DFT results

| Crystal | Symmetry | Case | Functional | Remark | Result | observed |
|---|---|---|---|---|---|---|
| PtS2 | P-3m1 | -0.8% biaxial strain in the (0001) plane | GFN1-xTB (tight binding) | without LO-TO splitting | highest optical phonon frequency at Γ 249 cm-1 | PtS2 (P-3m1): highest zone-centre phonon 343 cm⁻¹ (film, Raman) |
| Ba2SbTaO6 | No. 123 | - | GGA-PBE | - | density of electronic states g(E) within roughly 0.2 eV on either side of the Fermi level 0.106 states/eV per atom | - |